Calculated properties

We ran vdW-DF2 on Mn3Sn [No. 194] and found that its density of states within about 0.4 eV of the Fermi level is 1.021 states/eV per atom, its spin polarisation near the Fermi level is 22.17 % and its largest spin moment on one atom is 1.704 μB. When Mn3Sn (P63/mmc) is measured, the ordered moment is 3 μB (for Mn, by neutron diffraction).
When ZrN [I4/mmm] (under -0.75% of biaxial strain in the (001) plane) is calculated with PBE, the density of states within about 0.4 eV of the Fermi level is 0.320 states/eV per atom.